Computed values

Task: estimate the PBE result for Al3Ga3As5Sb (P3m1, #156) ((0001)-plane biaxial strain: +2%, cell clamped out of plane).
Answer: calculated VBM–CBM gap 0.00 eV

Task: estimate the PBE+D3(BJ) result for AlBNSb (Pmm2, #25) (at a pressure of 4.5 GPa).
Answer: calculated VBM–CBM gap 0.00 eV

Task: estimate the HSE06 result for a 2D form of VPO3 (remark: doubtful).
Answer: calculated VBM–CBM gap 0.64 eV

Task: estimate the HSE06@PBE result for Ga3P2N (Cc, #9).
Answer: calculated VBM–CBM gap 1.72 eV

Task: estimate the r²SCAN result for Nb2Ti2ZrN5 (R3m, #160).
Answer: calculated VBM–CBM gap 0.00 eV

Q: What does PBEsol give for α-CsSO2F (Pnma)?
A: The calculated VBM–CBM gap is 4.62 eV.

Task: estimate the WC result for MoVHfSi6 (P2, #3).
Answer: calculated VBM–CBM gap 0.00 eV

Task: estimate the PBEsol result for MgZnS2 (P-4m2).
Answer: calculated VBM–CBM gap 2.36 eV

Task: estimate the HSE06@PBE result for a sheet of GaTe (-1% biaxial strain in its plane).
Answer: calculated VBM–CBM gap 2.21 eV

In experiments on In0.5Ga0.5N (alloy, wurtzite, P63mc), the band gap is 1.75 eV (film, 295 K, optical absorption).
Q: What does HSE06@PBE give for InGaN2 (P3m1) (+2% biaxial strain in the (10-10) plane)?
A: The calculated VBM–CBM gap is 1.03 eV.

Measurements on Ba2N (R-3m) at ambient pressure find a band gap of 0 eV (metallic, no gap).
Task: estimate the PW91 result for Ba2N (R-3m, #166) (at a pressure of 1 GPa).
Answer: calculated VBM–CBM gap 0.00 eV

Q: What does rSCAN give for thenardite (Na2SO4) (Fddd) (-1.5% biaxial strain in the (001) plane)?
A: The calculated VBM–CBM gap is 6.09 eV.

Task: estimate the PBEsol result for AgCo (R-3m, #166) (uniaxially strained by +2.25% along [0001]).
Answer: calculated VBM–CBM gap 0.00 eV

Task: estimate the LAK result for ordered InP0.5As0.5 (P-4m2, #115) (uniaxially strained by +2% along [100]).
Answer: calculated VBM–CBM gap 0.76 eV

Task: estimate the PBE result for CuTi (P3m1, #156).
Answer: calculated VBM–CBM gap 0.00 eV

Q: What does r²SCAN give for SnHfZn4O8 (P2/m, #10)?
A: The calculated VBM–CBM gap is 2.29 eV.